Task: estimate the EAM (force field) result for cubic Co7 Cu1 [No. 225].
Answer: modulus of rigidity (Hill average) 61.11 GPa, Young's modulus (Voigt–Reuss–Hill average) 163.9 GPa, C11 211.2 GPa, C12 152.3 GPa, C44 99.12 GPa and ν_VRH 0.341

Task: estimate the PET-OMAD-S (machine-learned potential) result for Au2In2SnSb [R3m].
Answer: modulus of rigidity (Hill average) 6.75 GPa, Young's modulus (Voigt–Reuss–Hill average) 19.60 GPa, C11 80.65 GPa, C12 65.07 GPa, C13 61.62 GPa and C33 80.82 GPa

Q: What does LDA give for C54 RuAl₂ (pressurized to 8 GPa)?
A: The modulus of rigidity (Hill average) is 128.4 GPa, the Young's modulus (Voigt–Reuss–Hill average) is 323.3 GPa, the ν_VRH is 0.259, the longitudinal wave velocity of the polycrystalline aggregate is 7.694 km/s, the speed of sound (shear waves, polycrystal) is 4.390 km/s and the Debye temperature (elastic) is 619.7 K.
As measured, RuAl2 (orthorhombic TiSi2 type, Fddd) at ambient pressure has a Debye temperature of 520 K (ceramic, from elastic constants, ultrasonic pulse echo).

Task: estimate the rVV10 result for monoclinic As1 Bi2 Sb1 Se2 Te4 [No. 6].
Answer: modulus of rigidity (Hill average) 19.60 GPa, Young's modulus (Voigt–Reuss–Hill average) 49.33 GPa, max. Γ phonon freq. (computed cell) 168.0 cm-1, ΔE_mix vs. P2/m BiSbSeTe₂ and P2/m BiAsSeTe₂ -0.430 meV per atom and ν_VRH 0.259

Task: estimate the PET-OMAD-S (machine-learned potential) result for rhombohedral Hg1 Li4 P2 [No. 166].
Answer: modulus of rigidity (Hill average) 20.48 GPa, Young's modulus (Voigt–Reuss–Hill average) 51.30 GPa, C11 74.72 GPa, C12 11.42 GPa, C13 8.15 GPa and C33 109.1 GPa

Task: estimate the rVV10 result for rhombohedral Bi1 Ge1 Se3 [No. 148].
Answer: modulus of rigidity (Hill average) 15.40 GPa, Young's modulus (Voigt–Reuss–Hill average) 39.58 GPa, C11 71.35 GPa, C12 25.51 GPa, C13 17.36 GPa and C33 34.42 GPa

Q: What does PET-OMAD-S (machine-learned potential) give for Ga4AlAsSb4 [R3m]?
A: The modulus of rigidity (Hill average) is 27.49 GPa, the Young's modulus (Voigt–Reuss–Hill average) is 69.91 GPa, the C11 is 92.21 GPa, the C12 is 32.41 GPa, the C13 is 27.03 GPa and the C33 is 102.0 GPa.

Task: estimate the GGA-PBEsol result for trigonal Ba1 O8 Se2 Sr1 [No. 164].
Answer: modulus of rigidity (Hill average) 15.72 GPa, Young's modulus (Voigt–Reuss–Hill average) 42.49 GPa, C11 73.07 GPa, C12 40.07 GPa, C13 32.71 GPa and C33 71.11 GPa

Task: estimate the MACE-MPA-0 (machine-learned potential) result for tetragonal C4 Fe4 La1 Y3 [No. 107].
Answer: modulus of rigidity (Hill average) 48.37 GPa, Young's modulus (Voigt–Reuss–Hill average) 123.3 GPa, C11 196.3 GPa, C12 34.82 GPa, C13 65.53 GPa and C33 110.6 GPa

Q: What does MACE-MPA-0 (machine-learned potential) give for orthorhombic Ba1 O3 Zn2 [No. 71]?
A: The modulus of rigidity (Hill average) is 48.90 GPa, the Young's modulus (Voigt–Reuss–Hill average) is 127.0 GPa, the ν_VRH is 0.299, the longitudinal wave velocity of the polycrystalline aggregate is 5.213 km/s, the speed of sound (shear waves, polycrystal) is 2.791 km/s and the Debye temperature (elastic) is 385.6 K.

Q: What does PET-OMat-S+D3(BJ) (machine-learned potential) give for GaAl3SbAs3 [P3m1]?
A: The modulus of rigidity (Hill average) is 33.52 GPa, the Young's modulus (Voigt–Reuss–Hill average) is 85.76 GPa, the C11 is 110.7 GPa, the C12 is 44.33 GPa, the C13 is 34.81 GPa and the C33 is 134.4 GPa.

Task: estimate the PET-OMat-S (machine-learned potential) result for tetragonal Ge1 N2 Na2 [No. 139].
Answer: modulus of rigidity (Hill average) 18.01 GPa, Young's modulus (Voigt–Reuss–Hill average) 46.51 GPa and ν_VRH 0.291

Q: What does GGA-PBEsol give for orthorhombic Li3 S2 Sb1 Se2 [No. 42]?
A: The modulus of rigidity (Hill average) is 10.65 GPa, the Young's modulus (Voigt–Reuss–Hill average) is 28.40 GPa, the max. Γ phonon freq. (computed cell) is 408.0 cm-1, the ΔE_mix vs. I4̄2m Li₃SbS₄ and I4̄2m Li₃SbSe₄ is 2.058 meV per atom, the ν_VRH is 0.334 and the longitudinal wave velocity of the polycrystalline aggregate is 3.595 km/s.

Q: What does rVV10 give for rhombohedral Ge1 Sb1 Sc1 Se4 [No. 160]?
A: The modulus of rigidity (Hill average) is 22.82 GPa, the Young's modulus (Voigt–Reuss–Hill average) is 57.27 GPa, the C11 is 84.42 GPa, the C12 is 27.79 GPa and the C13 is 23.53 GPa.

Q: What does PET-OMat-S (machine-learned potential) give for orthorhombic Cu1 Mo4 Pt3 [No. 35]?
A: The modulus of rigidity (Hill average) is 107.5 GPa, the Young's modulus (Voigt–Reuss–Hill average) is 281.7 GPa, the ν_VRH is 0.310, the longitudinal wave velocity of the polycrystalline aggregate is 5.235 km/s, the speed of sound (shear waves, polycrystal) is 2.745 km/s and the Debye temperature (elastic) is 370.4 K.

Task: estimate the PET-MAD-S 1.6 (machine-learned potential) result for hexagonal Fr1 Sc1 Se2 [No. 194].
Answer: modulus of rigidity (Hill average) 22.59 GPa, Young's modulus (Voigt–Reuss–Hill average) 56.95 GPa, C11 71.47 GPa, C12 22.89 GPa, C13 20.53 GPa and C33 86.39 GPa